DFT results

OsRh₈Ru (space group #10), -3% biaxial strain in the (100) plane, other dimensions held; HSE (remark: doubtful: the average over energy may be far from the value at the Fermi level itself, and can even change the other way); DOS near EF (about ±0.2 eV): 0.778 states/eV per atom
NbAu2 (space group P6/mmm); r²SCAN; mean atomic volume: 17.2 Å³ per atom; vs expt.: volume = 16.69 Å³/atom (diffraction)